WC predicts that tetragonal CoPt in P4/nmm has a density of states within about 0.2 eV of the Fermi level of 1.013 states/eV per atom, a mean Fermi velocity of 3.729 10⁵ m/s, a spin polarisation near the Fermi level of -47.38 % and a largest spin moment on one atom of 1.833 μB. Experimentally, CoPt (P4/mmm) has an ordered moment of 1.7 μB (for Co, on a powder). LDA predicts that hexagonal ScZnGa in P-62m has a density of states within about 0.2 eV of the Fermi level of 0.641 states/eV per atom. PBEsol predicts that tetragonal Sr2CoPt3Si4 in P-4m2 has a density of states within about 0.2 eV of the Fermi level of 0.468 states/eV per atom, a spin polarisation near the Fermi level of 4.55 %, a shear modulus (Hill average) of 53.11 GPa, a Young's modulus (Hill average) of 139.5 GPa, an elastic constant C11 of 195.0 GPa and an elastic constant C12 of 74.38 GPa. EV93 gives monoclinic TaTiSi3C5 in Cm a density of states within about 0.2 eV of the Fermi level of 0.170 states/eV per atom. SCAN+rVV10 gives tetragonal Sc5IrIn4 in P4/mmm (under biaxial strain of +0.5% in the (001) plane) a density of states within about 0.2 eV of the Fermi level of 0.739 states/eV per atom. r2SCAN+rVV10 predicts that tetragonal Pt4Ag3Sn in I4/mmm (remark: doubtful: the k-mesh, or the interpolation on it, may be too coarse) has a density of states within about 0.2 eV of the Fermi level of 0.325 states/eV per atom. r²SCAN gives orthorhombic TaCoNi2 in Amm2 (+3% biaxial strain in (001), no Poisson relaxation) a density of states within about 0.2 eV of the Fermi level of 0.435 states/eV per atom, an energy relative to the unstrained cell of 35.47 meV/atom and a mean in-plane stress, positive in tension of 15.03 GPa. optB88-vdW gives monoclinic Ta2W5 in C2/m a density of states within about 0.2 eV of the Fermi level of 0.416 states/eV per atom. PBEsol gives Nb4GaC2 in R-3m a density of states within about 0.2 eV of the Fermi level of 0.413 states/eV per atom, a shear modulus (Hill average) of 102.3 GPa, a Young's modulus (Hill average) of 262.9 GPa, an elastic constant C11 of 377.1 GPa, an elastic constant C12 of 117.7 GPa and an elastic constant C13 of 130.6 GPa. r²SCAN predicts that In3BNAs3 in R3m has a density of states within about 0.2 eV of the Fermi level of 0.163 states/eV per atom. LDA predicts that orthorhombic MoCo5PtAl in Amm2 has a density of states within about 0.2 eV of the Fermi level of 1.260 states/eV per atom, a spin polarisation near the Fermi level of -5.44 % and a largest spin moment on one atom of 0.612 μB. r2SCAN+rVV10 gives cubic perovskite SrFeO3 a density of states within about 0.2 eV of the Fermi level of 0.164 states/eV per atom, a spin polarisation near the Fermi level of 16.85 % and a largest spin moment on one atom of 3.369 μB. As measured, SrFeO3 (Pm-3m) has an ordered moment of 2.96 μB (cubic perovskite, single crystal, for Fe, 2 K, single-crystal neutron diffraction). TM predicts that rhombohedral Hf6NO in R-3 (at p = 6 GPa) has a density of states within about 0.2 eV of the Fermi level of 0.461 states/eV per atom. rVV10 gives Ta2PdS6 in C2/m (+2% biaxial strain in the (100) plane) a density of states within about 0.2 eV of the Fermi level of 0.086 states/eV per atom, an energy relative to the unstrained cell of 5.480 meV/atom and a mean in-plane stress, positive in tension of 2.232 GPa. PBEsol+SOC predicts that hexagonal U2NiZnSn2 in P-6m2 (+3% biaxial strain in (0001), no Poisson relaxation) has a density of states within about 0.2 eV of the Fermi level of 1.668 states/eV per atom, a largest spin moment on one atom of 2.170 μB and a largest orbital moment on one atom, in size of 1.227 μB. PBEsol+SOC predicts that FeSi2 in C2/m has a density of states within about 0.2 eV of the Fermi level of 0.412 states/eV per atom. TASK predicts that YS2 in P42/mnm has a density of states within about 0.2 eV of the Fermi level of 1.268 states/eV per atom. r²SCAN predicts that PbHg2SnS4 in Pmmm has a density of states within about 0.2 eV of the Fermi level of 0.200 states/eV per atom. PBEsol gives tetragonal AuZn2Pb in P4/mmm (with the lattice vectors of AuZn2Ga) a density of states within about 0.2 eV of the Fermi level of 0.305 states/eV per atom and a mean Fermi velocity of 10.30 10⁵ m/s. rMS-RPBEl predicts that Ni4Pt4Cu in I4/mmm has a density of states within about 0.2 eV of the Fermi level of 1.129 states/eV per atom, a spin polarisation near the Fermi level of -49.54 % and a largest spin moment on one atom of 0.843 μB. r2SCAN+SOC gives Hf4AuGeC2 in P-6m2 (+3% biaxial strain in the (0001) plane) a density of states within about 0.2 eV of the Fermi level of 0.429 states/eV per atom, an energy relative to the unstrained cell of 26.17 meV/atom and a mean in-plane stress, positive in tension of 8.215 GPa. N12 predicts that CaScTl6 in P4/mmm has a density of states within about 0.2 eV of the Fermi level of 0.676 states/eV per atom. BLYP gives tetragonal TaPtNi2 in P4/mmm a density of states within about 0.2 eV of the Fermi level of 1.443 states/eV per atom and a mean Fermi velocity of 1.743 10⁵ m/s. PBEsol gives trigonal Co2AgAl3 in P3m1 a density of states within about 0.2 eV of the Fermi level of 0.664 states/eV per atom, a spin polarisation near the Fermi level of -47.06 %, a largest spin moment on one atom of 1.790 μB, a magnetocrystalline anisotropy (positive for an easy axis) of 0.049 meV/atom, a magnetocrystalline anisotropy per volume (positive for an easy axis) of 0.562 MJ/m³ and an orbital moment of the most magnetic element of 0.096 μB. r²SCAN gives tetragonal Mo4VN4 in I4/m a density of states within about 0.2 eV of the Fermi level of 0.387 states/eV per atom. MS0 predicts that orthorhombic CsInTe in Cmcm has a density of states within about 0.2 eV of the Fermi level of 0.090 states/eV per atom. optB86b-vdW gives tetragonal TiNi2Ga in P4/mmm (+1.6% biaxial strain in (001), no Poisson relaxation) a density of states within about 0.2 eV of the Fermi level of 0.836 states/eV per atom and a mean Fermi velocity of 2.474 10⁵ m/s. PBEsol predicts that hexagonal CaAgSb in P-6m2 has a density of states within about 0.2 eV of the Fermi level of 0.185 states/eV per atom. LDA predicts that trigonal V5Mo in P-3m1 has a density of states within about 0.2 eV of the Fermi level of 1.404 states/eV per atom. LDA gives rhombohedral Au2AgSn4 in R-3m (at p = 1.5 GPa) a density of states within about 0.2 eV of the Fermi level of 0.401 states/eV per atom. AM05 predicts that Ti4FeC2N3 in R3m has a density of states within about 0.2 eV of the Fermi level of 0.207 states/eV per atom. PBEsol gives hexagonal ordered Mo0.5W0.5C in P-6m2 a density of states within about 0.2 eV of the Fermi level of 0.186 states/eV per atom, a mean Fermi velocity of 5.229 10⁵ m/s, a shear modulus (Hill average) of 277.6 GPa, a Young's modulus (Hill average) of 673.4 GPa, an elastic constant C11 of 696.0 GPa and an elastic constant C12 of 231.9 GPa.